DFT results

crystal; symmetry; measured; theory; computed bandgap energy [eV]
NaReO4; I41/a; -; DD-RSH-CAM with spin-orbit coupling; 7.2
Sn3(PO4)F3; R3; optical gap = 4.31 eV (at room temperature, by diffuse reflectance, on a powder); r2SCAN+rVV10; 4.1
CuSiNS; Pca21; -; HSE06; 3.0
FePO4; P1; -; r2SCAN+U; 3.1